* NiSeTe in P3m1, no. 156, lattice fixed to that of PdTeSe: r2SCAN resistivity times mean free path, ρλ (in the basal plane) 17.19 10⁻¹⁶ Ω m², resistivity times mean free path, ρλ (along c) 20.25 10⁻¹⁶ Ω m²
* ordered Hf0.5Ti0.5Au in P4mm, no. 99, ε_biax = -2.25% in the (001) plane, all other strains zero: HSE12 density of states within about 0.2 eV of the Fermi level 0.337 states/eV per atom, mean Fermi velocity 6.339 10⁵ m/s, energy relative to the unstrained cell 21.35 meV/atom, mean in-plane stress, positive in tension -8.927 GPa
* Ag5Co in Cmmm, no. 65: PBEsol (remark: not the ground state) magnetic moment 0.3 μB per atom
* Ag6Zn in C2/m, no. 12: r2SCAN+SOC (remark: doubtful: it includes the strain energy of another functional's geometry) formation energy 0.0 eV per atom
* B2 AuMg, (001) biaxial strain, ε = +0.75%: EAM (force field) volume 19 Å³ per atom; vs experiment: unstrained AuMg (Pm-3m): volume = 17.31 Å³/atom (diffraction)
* ordered AlAs0.25Sb0.75 in Pmm2, no. 25: PBEsol (remark: doubtful) hole mass (harmonic mean over directions) 0.188 m_e
* rhombohedral perovskite lanthanum gallium oxide: r2SCAN+D3(BJ) volume 12 Å³ per atom; vs experiment: volume = 11.91 Å³/atom (diffraction)
* ZrSi4C5 in P3m1: SevenNet-0 (machine-learned potential) volume 12 Å³ per atom
* tetragonal BrH4N: PET-OMAD-S+D3(BJ) (machine-learned potential) volume 10 Å³ per atom; vs experiment: volume = 11.70 Å³/atom (diffraction)
* CuInNiTi in F-43m, no. 216: HSE06 density of states within about 0.2 eV of the Fermi level 0.335 states/eV per atom, mean Fermi velocity 4.503 10⁵ m/s, shear modulus (Hill average) 54.19 GPa, Young's modulus (Hill average) 144.6 GPa, elastic constant C11 183.8 GPa, elastic constant C12 126.0 GPa
* ScAsO4 (scandium orthoarsenate) in Cmmm, no. 65: MACE-MPA-0 (machine-learned potential) bulk modulus 169 GPa
* Hf3MnP4 in P3m1: PBEsol+DMFT largest lasting moment of a d shell in the paramagnet 0.570 μB, largest instantaneous moment of a d shell 1.915 μB, mass enhancement of the quasiparticles 1.328
* Mg3HgO4 in P3m1: rMS-RPBEl (remark: doubtful) hole mass (harmonic mean over directions) 0.891 m_e
* AcBiNa2Se4 in P2/m, no. 10: SOGGA11 electron effective mass 0.33 electron masses
* 1T-hafnium(IV) telluride in P-3m1, no. 164, under an applied pressure of 1 GPa: HSE06+D3(BJ) calculated band gap 0.0 eV
* Cl2CuNNa4 in Immm, no. 71: HSE06 calculated band gap 1.0 eV
* LiNOZr in P-6m2, no. 187: MACE-MPA-0 (machine-learned potential) (remark: without LO-TO splitting) highest zone-center phonon 539 cm⁻¹
* BaScO2F in P4/mmm: PBEsol calculated smallest direct gap 3.472 eV
* Ca2SSe2Zn in Cmc21, no. 36: PBEsol static dielectric constant 9
* ordered AlP0.5As0.25Sb0.25 in Amm2, no. 38, (001) biaxial strain, ε = -0.75%: PET-OMAD-S (machine-learned potential) energy relative to the unstrained cell 0.759 meV/atom, mean in-plane stress, positive in tension -0.711 GPa
* Cs2Se in Fm-3m: r2SCAN formation energy -1.3 eV per atom
* BrH3S in R3m, no. 160, under uniaxial strain of +3% in the [1-100] direction: r2SCAN+D3(BJ) calculated smallest direct gap 4.792 eV
* AlCuPdZr in F-43m, no. 216, lattice fixed to that of ZrIrPdAl: mBEEF density of states within about 0.2 eV of the Fermi level 0.390 states/eV per atom, mean Fermi velocity 4.707 10⁵ m/s
* CaF6Ge in Fm-3m, no. 225, under an applied pressure of 4 GPa: r2SCANh calculated smallest direct gap 8.791 eV